Cu3Fe4YO12 [Im-3, no. 204] (spins up-up-down-down) was studied in hybrid DFT (HSE06), where its net magnetic moment μ equals 0.0 μB/atom. CaAsF [Cmcm, no. 63] was studied in DFT (r2SCAN), where its volume equals 18 A^3/atom. Within rev-vdW-DF2, ZnAl2Se4 [R-3m] (+3% biaxial strain in the (0001) plane) is found to have a theoretical energy band gap of 0.6 eV. When unstrained ZnAl2Se4 (I-4) is measured, the band gap is 3.5 eV (single crystal, 298 K). α-MnSO4 (-1.2% biaxial strain in the (001) plane) was studied in PET-OMat-S (machine-learned potential), where its volume equals 12 A^3/atom. Experiment gives unstrained MnSO4 (Cmcm) a volume of 12.09 Å³/atom (diffraction). Within DFT (PBEsol), Mn3Si [Fm-3m, no. 225] (+1% uniaxial strain along [111], other dimensions held) (remark: doubtful) is found to have a net magnetic moment μ of 0.3 μB/atom. Within r2SCAN+D3(BJ), NbS2 [P-6m2, no. 187] (at 1 GPa) is found to have a density of states within about 0.2 eV of the Fermi energy of 0.857 states/eV per atom and a Fermi-surface average of vF of 2.441 10⁵ m/s. Within PET-OMat-S (machine-learned potential), Ga3In2As5 [Cm, no. 8] is found to have a volume of 26 A^3/atom. Within PET-OMat-S (machine-learned potential), ScTiRh2 [P4/mmm] is found to have an elastic constant C44 of 55.43 GPa, a VRH Poisson's ratio of 0.330, a longitudinal wave velocity of the polycrystalline aggregate of 5.381 km/s, a polycrystalline shear wave velocity of 2.709 km/s and a Debye temperature from elastic constants of 358.8 K. Within DFT (PBEsol), NiVSi [Pnma, no. 62] is found to have a density of states within about 0.4 eV of the Fermi energy of 0.798 states/eV per atom. MgGeN2 [R-3m, no. 166] (-0.5% uniaxial strain along [1-100]) was studied in TM, where its energy difference ΔE with respect to the unstrained lattice equals -0.981 meV atom⁻¹ and its uniaxial stress σ (positive in tension) equals -2.518 GPa. Within r2SCAN+rVV10, GePbC2 [P3m1, no. 156] (at 1 GPa) is found to have a volume of 15 A^3/atom. Pb3STeSe [C2/m] (+1.2% biaxial strain in the (100) plane) was studied in DFT (PBEsol) (remark: doubtful: the gap is so narrow that the bands may be inverted), where its me* equals 0.11 m0. RbSc5Te4Se4 [Cm] (+1.2% biaxial strain in the (001) plane) was studied in DFT (r2SCAN), where its length of lattice vector a equals 21.04 angstrom, its b lattice parameter equals 4.085 angstrom, its cell length c equals 10.01 angstrom, its D_calc equals 4.556 g/cm^3, its average nearest-neighbor distance equals 2.829 angstrom and its smallest first-neighbour distance of rubidium equals 3.740 angstrom. Sn2Pb2GeSTe4 [Imm2] (+1% biaxial strain in the (001) plane, other dimensions held) was studied in DFT (r2SCAN), where its average nearest-neighbor distance equals 2.904 angstrom, its smallest first-neighbour distance of tellurium equals 2.992 angstrom and its d_max from Te to its first coordination shell equals 3.485 angstrom. Within DFT (r2SCAN), Hf4C3O [Cmmm, no. 65] is found to have a Debye temperature from elastic constants of 534.2 K. Within DFT (r2SCAN), BeCP2 [I-42d] is found to have a volume of 19 A^3/atom.